Simulation summary

When monoclinic Ca2ZnNi2 (space group C2/m, No. 12) is calculated with r2SCAN, the mean atomic volume is 18.9 Å^3/atom.
When trigonal Mg2Au3Sb (space group P-3m1, No. 164) (on the lattice of Mg2Ir3Sb) is calculated with optPBE-vdW, the electronic density of states near the Fermi level (within about 0.2 eV) is 0.289 states/eV per atom.
We ran r2SCAN+D3(BJ)-ATM on rhombohedral RbLi2InBr6 (space group R-3, No. 148) and found that its reciprocal of the direction-averaged inverse hole effective mass is 1.292 m_0 and its highest Γ-point phonon frequency of the simulation cell is 278.8 cm^-1.
We ran SCAN on hexagonal Hf2Zr3NbN6 (space group P-62m, No. 189) and found that its electronic density of states near the Fermi level (within about 0.4 eV) is 0.309 states/eV per atom.
When tetragonal HfNi2Si2 (space group I4/mmm, No. 139) (-2% uniaxial strain along [001]) is calculated with r2SCAN, the phonon-induced electrical resistivity parallel to the basal plane at room temperature is 15.48 μΩ-cm, the c-axis electron-phonon resistivity at room temperature is 8.671 μΩ-cm, the electron-phonon coupling strength λ is 0.322 and the electron mean free path λ (300 K) is 8.520 nm.
When monoclinic CaS2 (space group C2/c, No. 15) is calculated with r2SCAN+D3(BJ)-ATM, the formation enthalpy is -1.65 eV atom⁻¹.
When rhombohedral LaScSbTe (space group R3m, No. 160) is calculated with r2SCAN, the formation enthalpy is -1.47 eV atom⁻¹.
We ran PBEsol on tetragonal TiV5Sn2 (space group P-4m2, No. 115) and found that its electronic density of states near the Fermi level (within about 0.2 eV) is 1.492 states/eV per atom, its C11 is 236.4 GPa, its C12 is 123.1 GPa, its C13 is 129.3 GPa, its C33 is 251.3 GPa and its C44 is -16.26 GPa.
We ran HSE06 on Zr2NiSn (space group P21/m) (remark: without LO-TO splitting) and found that its highest optical phonon frequency at Γ is 220 cm^-1.
We ran PET-MAD-S 1.6 (machine-learned potential) on karrooite (MgTi2O5) (space group Cmcm) and found that its mean atomic volume is 11.4 Å^3/atom. Experiment gives it a volume of 11.37 Å³/atom (diffraction).
We ran MACE-MPA-0 (machine-learned potential) on tetragonal Ti2PdNi3Al2 (space group P-4m2, No. 115) and found that its C44 is 83.95 GPa, its Poisson's ratio from the Hill-averaged bulk and shear moduli is 0.372, its polycrystalline longitudinal sound velocity is 5.551 km s⁻¹, its transverse sound velocity vt of the polycrystalline aggregate is 2.507 km s⁻¹ and its elastic-constant Debye temperature TD is 354.6 K.
When zinc-blende MgSe (+3% biaxial strain in the (001) plane) is calculated with HSE06+BSE, the n at 589 nm including e–h interaction is 2.470. In the lab, unstrained MgSe (phase not stated) shows a refractive index of 2.44 (at 589 nm).